Simulation summary

rhombohedral RuNiAg2 in R3m, #160 was studied in MACE-MPA-0 (machine-learned potential) (remark: without LO-TO splitting), where its maximum zone-center phonon frequency (no LO-TO splitting) equals 213 1/cm.
Within PET-OMat-S (machine-learned potential), tetragonal TaMo2 in I4/mmm, #139 (remark: without LO-TO splitting) is found to have a maximum zone-center phonon frequency (no LO-TO splitting) of 265 1/cm.
Within GFN1-xTB (tight binding), Sn3Si in P3m1 (remark: without LO-TO splitting) is found to have a maximum zone-center phonon frequency (no LO-TO splitting) of 336 1/cm.
tetragonal LiInO2 in I41/amd, #141 (-3.6% biaxial strain in the (001) plane, other dimensions held) was studied in PBE+D3 (remark: without LO-TO splitting), where its maximum zone-center phonon frequency (no LO-TO splitting) equals 619 1/cm.
Within MACE-MPA-0 (machine-learned potential), orthorhombic HfNbSi in Pnma, #62 (remark: without LO-TO splitting) is found to have a maximum zone-center phonon frequency (no LO-TO splitting) of 357 1/cm.
monoclinic LaCu2InO4 in C2/m, #12 was studied in PBE (remark: without LO-TO splitting), where its maximum zone-center phonon frequency (no LO-TO splitting) equals 624 1/cm.
B1 BaTe (-2.4% uniaxial strain along [001]) was studied in PBE (remark: without LO-TO splitting), where its maximum zone-center phonon frequency (no LO-TO splitting) equals 107 1/cm.
BaSrSn2Se6 in Imm2 was studied in MACE-MPA-0 (machine-learned potential) (remark: without LO-TO splitting), where its maximum zone-center phonon frequency (no LO-TO splitting) equals 157 1/cm.
cubic Sn5C3 in P-43m, #215 was studied in r2SCAN (remark: without LO-TO splitting), where its maximum zone-center phonon frequency (no LO-TO splitting) equals 480 1/cm.
rutile SnO2 in P42/mnm (-1% biaxial strain in the (001) plane) was studied in PBE (remark: without LO-TO splitting), where its maximum zone-center phonon frequency (no LO-TO splitting) equals 723 1/cm. Experimentally, unstrained SnO2 (rutile, P42/mnm) has a highest zone-centre phonon of 779.2 cm⁻¹ (powder, Raman).
cubic LiCNi3 in Pm-3m, #221 was studied in PET-OMat-S (machine-learned potential) (remark: without LO-TO splitting), where its maximum zone-center phonon frequency (no LO-TO splitting) equals 616 1/cm.
Within PET-OMat-S (machine-learned potential), zinc-blende ZnS in F-43m, #216 (-1.5% biaxial strain in the (001) plane) (remark: without LO-TO splitting) is found to have a maximum zone-center phonon frequency (no LO-TO splitting) of 269 1/cm. In the lab, unstrained ZnS (F-43m) shows a highest zone-centre phonon of 277 cm⁻¹ (Raman scattering at room temperature).
Within PBEsol+D3, hexagonal Al2SeS in P63mc, #186 (remark: without LO-TO splitting) is found to have a maximum zone-center phonon frequency (no LO-TO splitting) of 491 1/cm.
Sr2RuTaO6 in P4/mmm was studied in SevenNet-l3i5 (machine-learned potential) (remark: without LO-TO splitting), where its maximum zone-center phonon frequency (no LO-TO splitting) equals 740 1/cm.
rhombohedral In3Ga4As7 in R3m, #160 was studied in PET-OMAD-S (machine-learned potential) (remark: without LO-TO splitting), where its maximum zone-center phonon frequency (no LO-TO splitting) equals 257 1/cm.
Within MACE-MPA-0 (machine-learned potential), an atomically thin sheet of ZrSnS4 (remark: without LO-TO splitting) is found to have a maximum zone-center phonon frequency (no LO-TO splitting) of 299 1/cm.
Within r2SCAN, cubic Zn6WO8 in Fm-3m, #225 (remark: without LO-TO splitting) is found to have a maximum zone-center phonon frequency (no LO-TO splitting) of 592 1/cm.
Within MACE-MPA-0 (machine-learned potential), hexagonal Li6PtPb2 in P-62m, #189 (remark: without LO-TO splitting) is found to have a maximum zone-center phonon frequency (no LO-TO splitting) of 325 1/cm.
Within PBEsol, tetragonal Bi2ScAlO6 in P4/mmm, #123 (remark: without LO-TO splitting) is found to have a maximum zone-center phonon frequency (no LO-TO splitting) of 787 1/cm.
cubic RbCl in Pm-3m, #221 (+1.2% uniaxial strain along [110]) was studied in SevenNet-l3i5 (machine-learned potential) (remark: without LO-TO splitting), where its maximum zone-center phonon frequency (no LO-TO splitting) equals 91 1/cm. Experiment gives RbCl (Fm-3m) a highest zone-centre phonon of 118 cm⁻¹ (film, far-infrared transmission).
Within LDA, trigonal TiSnS4 in P-3m1, #164 (+1.6% biaxial strain in the (0001) plane, other dimensions held) (remark: without LO-TO splitting) is found to have a maximum zone-center phonon frequency (no LO-TO splitting) of 363 1/cm.
Within PET-MAD-S 1.6 (machine-learned potential), hexagonal NaZn3Al in P6/mmm, #191 (remark: without LO-TO splitting) is found to have a maximum zone-center phonon frequency (no LO-TO splitting) of 320 1/cm.
trigonal Zn2SeTe in P3m1, #156 (+3% shear strain between [1-100] and [0001]) was studied in MACE-MPA-0 (machine-learned potential) (remark: without LO-TO splitting), where its maximum zone-center phonon frequency (no LO-TO splitting) equals 190 1/cm.
Within PET-OMat-S (machine-learned potential), Ni4Hg3Sn3 in P2/m (remark: without LO-TO splitting) is found to have a maximum zone-center phonon frequency (no LO-TO splitting) of 204 1/cm.